LDA run on NbMo2CrN4 (P2/m) finished: net moment = 0.0 μB per atom
HSE06@PBE run on argutite (germania), ε_biax = -1% in the (001) plane finished: calculated band gap = 3.4 eV [expt.: unstrained GeO2 (rutile, P42/mnm): band gap = 4.68 eV (10 K, optical absorption)]
PET-MAD-S 1.6 (machine-learned potential) run on alpha-hafnium (remark: without LO-TO splitting) finished: top optical phonon = 110 cm⁻¹
PET-MAD-S 1.6 (machine-learned potential) run on ordered AgAl0.5In0.5Te2 (I-4) finished: energy of formation = -0.4 eV per atom
GGA-PBEsol run on zinc-blende GaBi (F-43m) finished: lattice constant a = 6.333 Å, density = 7.289 g/cm³, mean distance to the nearest neighbour = 2.742 Å
PBE+D3(BJ) run on orthorhombic RDP (remark: doubtful: it includes the strain energy of another functional's geometry) finished: energy of formation = -1.9 eV per atom [expt.: RbH2PO4 (I-42d): formation enthalpy = -1569.7 kJ/mol, or -2.0336 eV/atom (298 K)]
TPSS run on ordered Sn0.4375Ge0.125Si0.4375 (P3m1), pressurized to 4 GPa finished: density of states within about 0.4 eV of the Fermi level = 0.163 states/eV per atom
GGA-PBE run on Be5Sc (P6/mmm), -1.5% biaxial strain in the (0001) plane finished: density of states within about 0.2 eV of the Fermi level = 0.285 states/eV per atom
PBE+D3(BJ) run on NbMoSSe3 (P3m1), +1% [1-100] uniaxial strain finished: mean transverse strain = -0.198 %
AM05 run on Ba2ScTaO6 (Amm2) finished: calculated smallest direct gap = 1.763 eV [expt.: Ba2ScTaO6 (Fm-3m): band gap = 4.66 eV (powder, diffuse reflectance)]
PBE0 run on ScPb2NbO6 (Amm2), ε_biax = -2% in the (001) plane finished: calculated smallest direct gap = 4.499 eV [expt.: unstrained ScPb2NbO6 (alloy, Pm-3m): band gap = 3.2 eV (optical absorption edge)]
rSCAN run on Fe3Ni2 (Fmmm), ε_biax = -0.5% in the (001) plane finished: net moment = 1.9 μB per atom [expt.: unstrained Fe0.6Ni0.4 (alloy, Fm-3m): saturation moment per atom = 1.673 μB (5 K, SQUID magnetometry)]